t-zirconium oxide
functional: B3LYP
computed band gap: 6.04 eV
measured: band gap 5.8 eV (tetragonal)

Al2Ta3C5 (C2/m)
functional: rVV10
computed band gap: 0.00 eV

ZnAl7 (P4/mmm)
functional: WC
computed band gap: 0.00 eV

Cd2SSe (R3m)
functional: LDA
computed band gap: 0.45 eV

Sc2InGaO6 (P-3m1, trigonal), +1.6% (0001) biaxial strain
functional: WC
computed band gap: 1.92 eV

stannous oxide (R-3m, rhombohedral), in the unit cell of NiO
functional: AM05
computed band gap: 0.00 eV
measured: unstrained SnO (P4/nmm): band gap 0.7 eV

B3 aluminum antimonide, +1% (001) biaxial strain
functional: PBE
computed band gap: 1.12 eV
measured: unstrained AlSb (F-43m): band gap 1.6 eV (300 K)

barium ruthenate (Imma, orthorhombic), in the unit cell of SrRuO3
functional: PW91
computed band gap: 0.00 eV

In2GaAlO6 (Cm, monoclinic), -2% (001) biaxial strain
functional: HSE06@PBE
computed band gap: 3.37 eV

PZT 50/50 (P4/mmm, tetragonal), P = 6 GPa
functional: mBJ
computed band gap: 2.40 eV

HgAl2Te4 (I-4), on the lattice of HgGa2Te4
functional: HSE06@PBE
computed band gap: 1.75 eV

Zn2SSe (P3m1, trigonal), +1.5% [11-20] uniaxial strain
functional: r2SCAN
computed band gap: 1.95 eV

ZrTa3Si2 (Pmc21, orthorhombic), +3% (001) biaxial strain
functional: PBE
computed band gap: 0.00 eV

Al4TeSe2S (P3m1), -0.75% biaxial strain in the (0001) plane
functional: PBE0
computed band gap: 1.88 eV

SrBiSbO6 (P312, trigonal), P = 15 GPa
functional: HSEsol
computed band gap: 3.49 eV

Pb2HfZrO6 (P4/mmm, tetragonal), P = 16 GPa
functional: AM05
computed band gap: 2.40 eV

niobium oxide phosphate (Cc, monoclinic), in the unit cell of NbSbO5
functional: r²SCANh
computed band gap: 3.90 eV

MgZn5Se6 (P3m1, trigonal), -0.8% (10-10) biaxial strain
functional: LDA
computed band gap: 1.40 eV

Al4Se3S (P3m1, trigonal), in the unit cell of Ga4Se3S
functional: r²SCAN+D3(BJ)
computed band gap: 1.27 eV

CoNiSi4 (P4/mmm, tetragonal)
functional: r2SCAN
computed band gap: 0.00 eV

PdMnO2 (P4/mmm, tetragonal)
functional: PBE
computed band gap: 0.00 eV

AlBAs2, sheet, on the lattice of AlBP2
functional: r2SCAN
computed band gap: 1.67 eV

Ta6CN2 (C2/m, monoclinic), -1.2% (001) biaxial strain
functional: r2SCAN
computed band gap: 0.00 eV

Mn2SeTe (P2/m, monoclinic), [001] axis strained by +3%, remaining dimensions unchanged
functional: PBEsol+U
computed band gap: 0.41 eV
measured: Mn2SeTe (alloy, P63mc): band gap 2.7 eV (film, UV-visible optical transmission)